Computed values

trigonal Se (space group No. 152); LDA; volume per atom: 23 Å^3/atom [measured: volume = 27.10 Å³/atom (diffraction)]
orthorhombic HfSi (space group No. 65); PET-OMat-S (machine-learned potential) (remark: doubtful: it relaxed to a cell whose proportions differ from the given one's by over 8%); volume per atom: 18 Å^3/atom [measured: HfSi (Pnma): volume = 16.97 Å³/atom (diffraction)]
MnFeTe2 (space group P-3m1), +1% biaxial strain in the (0001) plane, other dimensions held; PBEsol; average nearest-neighbour interatomic distance: 2.627 Å; minimum distance from Mn to its nearest neighbors: 2.606 Å; distance from manganese to the furthest atom in its first coordination sphere: 2.773 Å
rhombohedral CaLa₂FeO₆ (space group No. 148); LAK; calculated electronic band gap: 1.0 eV
tetragonal PbTiO3 (space group P4mm), +1.6% biaxial strain in the (001) plane; HSEsol; calculated electronic band gap: 2.8 eV
fcc Co; r2SCAN; Θ_D (elastic): 521.7 K [measured: Debye temperature = 410 K (cubic)]
CoPt2NiSi4 (space group Pm), -3% biaxial strain in the (010) plane; rev-vdW-DF2; volume per atom: 13 Å^3/atom
trigonal ordered Sn₀.₂₅Si₀.₂₅Ge₀.₅ (space group No. 156), uniaxial [11̄00] strain of +3%; PBE; lattice parameter a: 4.263 Å; lattice constant c: 20.44 Å; theoretical density: 4.614 g/cc; average nearest-neighbour interatomic distance: 2.512 Å; minimum distance from Si to its nearest neighbors: 2.424 Å; distance from silicon to the furthest atom in its first coordination sphere: 2.570 Å
orthorhombic TlPbCl₂Br (space group No. 51); HSE06@PBE; calculated electronic band gap: 2.7 eV
orthorhombic Zn₃Se₂S (space group No. 44); PBE; calculated electronic band gap: 1.3 eV
orthorhombic LaCoP₄ (space group No. 55); PBE; net magnetic moment μ: 0.0 Bohr magnetons per atom
rhombohedral TaVMoC₂ (space group No. 160); PET-OMAD-S (machine-learned potential); lowest optical-branch frequency at the BZ center (negative for an imaginary mode): 89.26 cm⁻¹
TiO₂(B), external pressure of 4 GPa; Buckingham (force field) (remark: without LO-TO splitting); highest-frequency Γ mode without LO–TO splitting: 955 cm⁻¹ [measured: TiO2 (C2/m): highest zone-centre phonon = 857 cm⁻¹ (nanostructure, Raman spectroscopy)]
monoclinic MgCdCo₄O₆ (space group No. 8); CHGNet 0.3.0 (machine-learned potential) (remark: not the ground state); bulk modulus: 88 GPa
B3SbN2As2 (space group P3m1); GFN1-xTB (tight binding); volume per atom: 12 Å^3/atom
orthorhombic Zn₂VO₄ (space group No. 74); PBE+U; volume per atom: 11 Å^3/atom
La3FeAl2O9 (space group P4/mmm), at 4 GPa; PBEsol; volume per atom: 11 Å^3/atom
rhombohedral ordered TlCl₀.₅Br₀.₅ (space group No. 166); PBEsol; elastic stiffness c33: 25.89 GPa; elastic stiffness c44: 14.82 GPa; Poisson's ratio (Voigt–Reuss–Hill average): 0.349; longitudinal acoustic velocity (polycrystalline average): 2.220 km/s; transverse sound velocity v_t of the polycrystalline aggregate: 1.069 km/s; Θ_D (elastic): 111.1 K
monoclinic WMo₂Pt₆ (space group No. 12); PET-OMat-S (machine-learned potential); formation energy from the elements: -0.4 eV atom⁻¹
VSSe, 2D sheet, in the MoSSe lattice; PBEsol; net magnetic moment μ: 0.3 Bohr magnetons per atom
orthorhombic BaMnPbBi (space group No. 44), uniaxial [001] strain of +1.2%; PBE; distance from barium to the furthest atom in its first coordination sphere: 4.093 Å; mean lateral strain ε_lat: -0.399 %
TiNbNO3 (space group P21); PBEsol (remark: doubtful); average electron effective mass: 1.63 m_e
tetragonal KScSn₂O₆ (space group No. 123), external pressure of 8 GPa; PBEsol; volume per atom: 12 Å^3/atom
hexagonal Li₆CoSb₂ (space group No. 189); PBEsol; formation energy from the elements: -0.1 eV atom⁻¹